Simulation summary

At the PBEsol level, Mo₄C₃ (space group R3̄m) shows a volume of 11.2 Å³ per atom.
At the TM level, FeSi₂ (space group I4/mmm) shows a volume of 11.4 Å³ per atom. In experiments on FeSi2 (P4/mmm), the volume is 12.47 Å³/atom (diffraction).
At the r²SCAN+rVV10 level, SnO (space group Pmn2₁) (-1.5% biaxial strain in the (100) plane) shows a volume of 18.4 Å³ per atom. Experiment gives unstrained SnO (P4/nmm) a volume of 17.46 Å³/atom (diffraction).
At the N12 level, CoSb₂O₆ (space group P3̄1m) shows a volume of 11.3 Å³ per atom. In the lab, CoSb2O6 (P42/mnm) shows a volume of 11.14 Å³/atom (diffraction).
According to MACE-MPA-0+D3(BJ) (machine-learned potential), InSbS (space group C2/m) has a volume of 30.1 Å³ per atom.
At the optB88-vdW level, Ni₅GaP (space group P4/mmm) shows a volume of 11.6 Å³ per atom.
At the SevenNet-0+D3(BJ) (machine-learned potential) level, HfPtO4 (space group C2/m) shows a volume of 12.6 Å³ per atom.
According to MACE-MPA-0 (machine-learned potential), Au₂Ag₆Bi (space group Immm) (at 3 GPa) has a volume of 18.8 Å³ per atom.
According to r²SCAN, In₃Al₂Sb₂As₃ (space group Imm2) (+1% biaxial strain in the (010) plane) has a volume of 29.0 Å³ per atom.
At the HSE06 level, Zr₂PtIr₃Si₄ (space group P4̄m2) shows a volume of 15.6 Å³ per atom.
According to PBEsol, γ′-TaCo₃ (-3% uniaxial strain along [111]) has a volume of 11.4 Å³ per atom. In experiments on unstrained TaCo3 (Pm-3m), the volume is 12.36 Å³/atom (diffraction).
At the r²SCAN-L level, RuCuAl₃ (space group I4mm) shows a volume of 13.6 Å³ per atom.